{"formula": "ordered Sn0.5Si2.5N4", "sg": "R-3m, no. 166", "case": "neutral nitrogen-site vacancy (next to 4 Si), simulation box of 28 atoms", "xc": "mBJ", "remark": "doubtful", "calculated largest gap near E_F [eV]": 0.745}
{"formula": "rutile TiO2", "sg": "P4_2/mnm, no. 136", "case": "phosphorus substitutional on oxygen, 1/16 substitution", "xc": "PBEsol", "calculated largest gap near E_F [eV]": 0.436, "calculated gap between the highest occupied and lowest unoccupied levels [eV]": 0.407, "observed": "undoped TiO2 (rutile, P42/mnm): band gap = 3.02 eV"}
{"formula": "ordered WSe1.75Te0.25", "sg": "Cm, no. 8", "xc": "PBE0@PBE", "calculated largest gap near E_F [eV]": 1.903, "calculated gap between the highest occupied and lowest unoccupied levels [eV]": 1.903}
{"formula": "HfS3", "sg": "P2_1/m, no. 11", "case": "tantalum substitutional on hafnium, +1.5% biaxial strain in the (001) plane, 1/8 doping", "xc": "HSE06", "calculated largest gap near E_F [eV]": 1.147, "calculated gap between the highest occupied and lowest unoccupied levels [eV]": 0.522, "total magnetization of the cell [Bohr magnetons]": 0.999, "largest local spin magnetic moment μ_spin [Bohr magnetons]": 0.560, "observed": "undoped HfS3 (monoclinic P2_1/m, P21/m): band gap = 2.45 eV (single crystal, UV-VIS absorption)"}
{"formula": "Ge2SiN4", "sg": "Cc", "case": "neutral Si-on-Ge antisite (site 2 of 2), 28-atom cell", "xc": "B3LYP", "calculated largest gap near E_F [eV]": 4.592, "calculated gap between the highest occupied and lowest unoccupied levels [eV]": 4.592}
{"formula": "GaAl5P2Sb4", "sg": "Cm, no. 8", "case": "neutral gallium self-interstitial, simulation box of 36 atoms", "xc": "PBEsol", "calculated largest gap near E_F [eV]": 0.510, "calculated gap between the highest occupied and lowest unoccupied levels [eV]": 0.000}
{"formula": "SnGe2SiO8", "sg": "C2", "xc": "rSCAN", "calculated largest gap near E_F [eV]": 3.509, "calculated gap between the highest occupied and lowest unoccupied levels [eV]": 3.509}
{"formula": "BP", "sg": "I-4m2, no. 119", "case": "germanium substitutional on boron, +1.5% biaxial strain in the (001) plane, 1/16 doping", "xc": "GFN1-xTB (tight binding)", "calculated largest gap near E_F [eV]": 1.112, "calculated gap between the highest occupied and lowest unoccupied levels [eV]": 0.000, "observed": "undoped BP (phase not stated): band gap = 2.1 eV (indirect, approximate)"}
{"formula": "ordered MoS0.5Se0.5Te", "sg": "Cm, no. 8", "xc": "HSE06@PBE", "calculated largest gap near E_F [eV]": 0.961, "calculated gap between the highest occupied and lowest unoccupied levels [eV]": 0.961}
{"formula": "GaTeCl", "case": "Sn substituting for Ga in a sheet, 1 in 12", "xc": "HSE06@PBE", "calculated largest gap near E_F [eV]": 1.258, "calculated gap between the highest occupied and lowest unoccupied levels [eV]": 0.800, "total magnetization of the cell [Bohr magnetons]": 0.999, "largest local spin magnetic moment μ_spin [Bohr magnetons]": 0.138}
{"formula": "MgInAlO4", "sg": "R3m, no. 160", "case": "mercury substitutional on aluminum, 1/4 substitution", "xc": "HSE03", "calculated largest gap near E_F [eV]": 1.486, "calculated gap between the highest occupied and lowest unoccupied levels [eV]": 0.627, "largest local spin magnetic moment μ_spin [Bohr magnetons]": 0.241}
{"formula": "In3Al5GaN9", "sg": "Cm", "case": "close pair", "xc": "rSCAN", "calculated largest gap near E_F [eV]": 0.855, "calculated gap between the highest occupied and lowest unoccupied levels [eV]": 0.855}
{"formula": "willemite-II Si3N4", "case": "neutral nitrogen-site vacancy, simulation box of 28 atoms", "xc": "HSE06", "calculated largest gap near E_F [eV]": 2.596, "calculated gap between the highest occupied and lowest unoccupied levels [eV]": 0.000, "total magnetization of the cell [Bohr magnetons]": 1, "largest local spin magnetic moment μ_spin [Bohr magnetons]": 0.097, "observed": "undoped Si3N4 (amorphous): band gap = 5.0 eV (approximate value)"}
{"formula": "HfSnS4", "sg": "P-3m1", "case": "Ti substituting for Hf, 1 in 4", "xc": "vdW-DF-cx", "calculated largest gap near E_F [eV]": 0.678, "calculated gap between the highest occupied and lowest unoccupied levels [eV]": 0.678}
{"formula": "MgCdSTe", "sg": "P3m1", "case": "Ag substituting for Cd, under +1% of biaxial strain in the (0001) plane (on the ordered crystal's own axes), 25% Ag", "xc": "HSEsol", "calculated largest gap near E_F [eV]": 1.574, "calculated gap between the highest occupied and lowest unoccupied levels [eV]": 0.000}
{"formula": "Pt3SSe5", "case": "sheet", "xc": "GFN1-xTB (tight binding)", "calculated largest gap near E_F [eV]": 1.069, "calculated gap between the highest occupied and lowest unoccupied levels [eV]": 1.069}
{"formula": "ordered Si0.75Ge0.25O2", "sg": "C2, no. 5", "xc": "PBE", "calculated largest gap near E_F [eV]": 4.948, "calculated gap between the highest occupied and lowest unoccupied levels [eV]": 4.948}
{"formula": "rock-salt SrTe", "sg": "Fm-3m", "xc": "B3LYP", "calculated largest gap near E_F [eV]": 3.084, "calculated gap between the highest occupied and lowest unoccupied levels [eV]": 3.084, "observed": "smallest direct gap = 3.6 eV (optical spectroscopy)"}
{"formula": "Sr2H3I", "sg": "P-3m1, no. 164", "xc": "LDA", "calculated largest gap near E_F [eV]": 1.753, "calculated gap between the highest occupied and lowest unoccupied levels [eV]": 1.753}
{"formula": "alpha-NaFeO2-type NaInO2", "sg": "R-3m", "case": "under +2.4% of biaxial strain in the (0001) plane (on the ordered crystal's own axes)", "xc": "HSE06@PBE", "calculated largest gap near E_F [eV]": 3.079, "calculated gap between the highest occupied and lowest unoccupied levels [eV]": 3.079, "observed": "unstrained NaInO2 (rhombohedral delafossite, R-3m): band gap = 3.9 eV (powder, diffuse reflectance spectroscopy)"}
{"formula": "In4Se3S", "sg": "P3m1", "case": "neutral S-on-Se antisite (site 2 of 3), 32-atom cell", "xc": "HSE06@PBE", "calculated largest gap near E_F [eV]": 1.077, "calculated gap between the highest occupied and lowest unoccupied levels [eV]": 1.077}
{"formula": "c-BN", "case": "neutral nitrogen-site vacancy, simulation box of 32 atoms", "xc": "HSE06", "calculated largest gap near E_F [eV]": 4.029, "calculated gap between the highest occupied and lowest unoccupied levels [eV]": 0.000, "total magnetization of the cell [Bohr magnetons]": 1, "largest local spin magnetic moment μ_spin [Bohr magnetons]": 0.065, "observed": "undoped BN (cubic, F-43m): band gap = 6.4 eV"}
{"formula": "ordered In0.75Ga0.25Se0.5S0.5", "sg": "R3m, no. 160", "case": "neutral sulfur on the gallium site, +2.4% biaxial strain in the (0001) plane of the ordered structure, 32-atom supercell", "xc": "r2SCAN+D3(BJ)", "calculated largest gap near E_F [eV]": 0.668, "calculated gap between the highest occupied and lowest unoccupied levels [eV]": 0.000}
{"formula": "Zn2SeTe", "sg": "P3m1", "case": "neutral Zn vacancy (next to 1 Se and 3 Te), under +3% of biaxial strain in the (0001) plane, 36-atom cell", "xc": "optB88-vdW", "calculated largest gap near E_F [eV]": 0.446, "calculated gap between the highest occupied and lowest unoccupied levels [eV]": 0.000, "observed": "undoped ZnSe0.5Te0.5 (alloy, F-43m): band gap = 2.3 eV"}
{"formula": "ordered ZnSn0.5Ge0.5O3", "sg": "R3, no. 146", "case": "neutral tin on the germanium site, simulation box of 40 atoms", "xc": "PBE+D3", "calculated largest gap near E_F [eV]": 1.266, "calculated gap between the highest occupied and lowest unoccupied levels [eV]": 1.266}
{"formula": "HfSnO4", "sg": "Cmmm, no. 65", "case": "bismuth substitutional on tin, +3% biaxial strain in the (001) plane ({001} in the parent tetragonal cell), 1/4 doping", "xc": "r2SCANh", "calculated largest gap near E_F [eV]": 2.182, "calculated gap between the highest occupied and lowest unoccupied levels [eV]": 0.000}
{"formula": "wurtzite CdSe", "sg": "P6_3mc, no. 186", "case": "phosphorus substitutional on selenium, 1/18 substitution", "xc": "PBE", "calculated largest gap near E_F [eV]": 0.796, "calculated gap between the highest occupied and lowest unoccupied levels [eV]": 0.000, "observed": "undoped CdSe (hexagonal, P63mc): band gap = 1.8 eV"}
{"formula": "monoclinic Y2O3", "sg": "C2/m", "case": "Cl substituting for O (site 5 of 5), 1 in 18", "xc": "r2SCAN+D3(BJ)-ATM", "calculated largest gap near E_F [eV]": 4.148, "calculated gap between the highest occupied and lowest unoccupied levels [eV]": 0.000, "observed": "undoped Y2O3 (Ia-3): band gap = 5.5 eV"}
{"formula": "monoclinic ZrO2", "case": "nitrogen substitutional on oxygen (4-fold site), 12.5% N doping", "xc": "RPBE", "calculated largest gap near E_F [eV]": 2.482, "calculated gap between the highest occupied and lowest unoccupied levels [eV]": 0.358, "observed": "undoped ZrO2 (P21/c): band gap = 5.5 eV"}
{"formula": "MoSe2", "case": "vanadium substitutional on molybdenum in a sheet, 25% V doping", "xc": "LDA", "remark": "doubtful: the moment doesn't fit the electron count, so bands are partly filled on this k-mesh", "calculated largest gap near E_F [eV]": 1.255, "calculated gap between the highest occupied and lowest unoccupied levels [eV]": 0.000}
{"formula": "CdZn6O7", "sg": "C2/m, no. 12", "case": "nitrogen substitutional on oxygen (site 1 of 4), 14.3% N doping", "xc": "PBE0+D4", "calculated largest gap near E_F [eV]": 0.844, "calculated gap between the highest occupied and lowest unoccupied levels [eV]": 0.000}
{"formula": "Zn3SSe2", "sg": "P3m1, no. 156", "case": "arsenic substitutional on sulfur, 1/4 substitution", "xc": "HSE06", "remark": "doubtful: the moment doesn't fit the electron count, so bands are partly filled on this k-mesh", "calculated largest gap near E_F [eV]": 2.196, "calculated gap between the highest occupied and lowest unoccupied levels [eV]": 0.000, "total magnetization of the cell [Bohr magnetons]": 0.501, "largest local spin magnetic moment μ_spin [Bohr magnetons]": 0.118}